Calculated properties

ordered Ga0.25Al0.75N (Cm) | r2SCAN | lattice constant a 10.08 Å | lattice constant b 6.249 Å | lattice constant c 7.393 Å | density 4.030 g/cm³ | mean distance to the nearest neighbour 1.893 Å | β of the conventional cell 133.0 °
Rb2Mn6O7 (P42/mnm) | PBE+U | lattice constant a 11.26 Å | lattice constant c 3.631 Å
Ag4Fe2O5 (Fddd) | PBE+U | lattice constant a 5.910 Å | lattice constant b 9.122 Å | lattice constant c 22.57 Å
β-Y2Si2O7 (C2/m), +1.6% biaxial strain in the (100) plane | PBE | lattice constant a 6.843 Å | lattice constant b 9.208 Å | lattice constant c 4.858 Å | density 3.848 g/cm³ | mean distance to the nearest neighbour 1.763 Å | shortest distance from Y to its first shell of neighbours 2.269 Å; vs measured: Y2Si2O7 (C2/m): a = 6.873, b = 8.97, c = 4.718 Å (298 K, on the paper's own axes); unstrained Y2Si2O7 (keiviite, monoclinic, thortveitite group, C2/m): density = 4.05 g/cm³
Mn6BP (C2) | PBE | lattice constant a 12.16 Å | lattice constant b 4.303 Å | lattice constant c 8.578 Å | β of the conventional cell 132.5 °
BiI3 (P-3) | PBE+D3(BJ) | lattice constant a 7.509 Å | lattice constant c 22.24 Å | density 5.410 g/cm³ | mean distance to the nearest neighbour 3.089 Å | shortest distance from Bi to its first shell of neighbours 3.088 Å | longest distance from Bi to its first shell of neighbours 3.101 Å; vs measured: a = 7.498, c = 20.676 Å (diffraction); BiI3 (hexagonal, R-3): density = 5.78 g/cm³ (298 K)
IrSn2 (Fm-3m), P = 2 GPa | PBEsol | lattice constant a 6.306 Å | density 11.38 g/cm³ | mean distance to the nearest neighbour 2.731 Å | shortest distance from Sn to its first shell of neighbours 2.731 Å | longest distance from Sn to its first shell of neighbours 2.731 Å | change in volume -1.459 %; vs measured: IrSn2 (fluorite type, Fm-3m) at ambient pressure: a = 6.338 Å
Ti2IrPdSi4 (Pm), -1.5% isotropic strain within the (001) plane | r2SCAN | lattice constant a 4.703 Å | lattice constant b 3.838 Å | lattice constant c 6.506 Å | density 7.279 g/cm³ | mean distance to the nearest neighbour 2.445 Å | shortest distance from Si to its first shell of neighbours 2.383 Å
Sc2InN3 (P-3m1), -2.4% biaxial strain in the (0001) plane | PBE | lattice constant a 3.169 Å | lattice constant c 7.942 Å | density 5.933 g/cm³ | mean distance to the nearest neighbour 2.240 Å | shortest distance from N to its first shell of neighbours 2.221 Å | longest distance from N to its first shell of neighbours 2.304 Å
Hf2SnSe6 (Immm), at 4 GPa | PBE | lattice constant a 4.835 Å | lattice constant b 6.720 Å | lattice constant c 12.87 Å | density 7.538 g/cm³ | mean distance to the nearest neighbour 2.751 Å | shortest distance from Se to its first shell of neighbours 2.674 Å
HfZrW2Mo2 (Imm2), at 9 GPa | r2SCAN | lattice constant a 5.275 Å | lattice constant b 5.326 Å | lattice constant c 7.495 Å | density 13.08 g/cm³ | mean distance to the nearest neighbour 2.795 Å | shortest distance from W to its first shell of neighbours 2.650 Å
Mg2CdZnO4 (P4/mmm), -1.5% biaxial strain in the (001) plane | PBEsol | lattice constant a 4.334 Å | lattice constant c 4.463 Å | density 5.751 g/cm³ | mean distance to the nearest neighbour 2.167 Å | shortest distance from Mg to its first shell of neighbours 2.167 Å | longest distance from Mg to its first shell of neighbours 2.232 Å
NaBiSSe (I41md), -1% isotropic strain within the (110) plane | PBE | lattice constant a 5.813 Å | lattice constant c 11.94 Å | density 5.649 g/cm³ | mean distance to the nearest neighbour 2.852 Å | shortest distance from S to its first shell of neighbours 2.796 Å | longest distance from S to its first shell of neighbours 2.999 Å
Pr2S2Te (I4/mmm), P = 2 GPa | PBEsol | lattice constant a 4.355 Å | lattice constant c 13.44 Å | density 6.169 g/cm³ | mean distance to the nearest neighbour 2.853 Å | mean distance from the Pr site to its 4 nearest neighbours 2.674 Å
LiInTe2 (P3m1), +0.75% biaxial strain in the (0001) plane | PBEsol | lattice constant a 4.541 Å | lattice constant c 7.232 Å | density 4.846 g/cm³ | mean distance to the nearest neighbour 2.721 Å | shortest distance from Te to its first shell of neighbours 2.651 Å | longest distance from Te to its first shell of neighbours 2.908 Å; vs measured: unstrained LiInTe2 (tetragonal, I-42d): density = 4.87 g/cm³
SrPbTi2O6 (P4/mmm), -2% isotropic strain within the (001) plane | r2SCAN | lattice constant a 3.842 Å | lattice constant c 7.967 Å | density 6.872 g/cm³ | mean distance to the nearest neighbour 2.094 Å | shortest distance from Sr to its first shell of neighbours 2.716 Å | longest distance from Sr to its first shell of neighbours 2.735 Å
Li2TaNbO6 (R3), -1% uniaxial strain along [0001] | PBEsol | lattice constant a 5.153 Å | lattice constant c 13.65 Å | density 6.087 g/cm³ | mean distance to the nearest neighbour 1.932 Å | shortest distance from Li to its first shell of neighbours 2.035 Å | longest distance from Li to its first shell of neighbours 2.277 Å
CaCu5-type GdCu5 | PBEsol | lattice constant a 4.988 Å | lattice constant c 4.023 Å | density 9.100 g/cm³ | mean distance to the nearest neighbour 2.541 Å | shortest distance from Cu to its first shell of neighbours 2.474 Å | longest distance from Cu to its first shell of neighbours 2.494 Å; vs measured: a = 5.02, c = 4.12 Å (CaCu5 type)
Mn4Fe3AgO12 (Im-3) | PBE+U | lattice constant a 7.456 Å
rock salt HfC (Fm-3m) | PBEsol | lattice constant a 4.605 Å | density 12.96 g/cm³ | mean distance to the nearest neighbour 2.303 Å | shortest distance from C to its first shell of neighbours 2.303 Å | longest distance from C to its first shell of neighbours 2.303 Å; vs measured: a = 4.638 Å, density = 12.6 g/cm³ (298 K)
CuPt-ordered Ga2AsSb (R3m), +3% uniaxial strain along [0001] | r2SCAN | lattice constant a 4.157 Å | lattice constant c 21.10 Å | density 5.302 g/cm³ | mean distance to the nearest neighbour 2.533 Å | shortest distance from As to its first shell of neighbours 2.496 Å | longest distance from As to its first shell of neighbours 2.534 Å
AgCuZn2 (P4/mmm), +4.5% [110] uniaxial strain | PBE | lattice constant a 3.107 Å | lattice constant c 6.129 Å | density 8.484 g/cm³ | mean distance to the nearest neighbour 2.610 Å | shortest distance from Zn to its first shell of neighbours 2.564 Å | longest distance from Zn to its first shell of neighbours 3.107 Å
Ga2NP (Cm) | PBEsol | lattice constant a 18.19 Å | lattice constant b 3.501 Å | lattice constant c 5.770 Å | density 5.002 g/cm³ | mean distance to the nearest neighbour 2.058 Å | β of the conventional cell 90.12 °
ordered Ge0.25Si0.75O2 (C2/m), -1% isotropic strain within the (100) plane | PBEsol | lattice constant a 8.572 Å | lattice constant b 5.419 Å | lattice constant c 4.213 Å | density 4.835 g/cm³ | mean distance to the nearest neighbour 1.770 Å | shortest distance from O to its first shell of neighbours 1.755 Å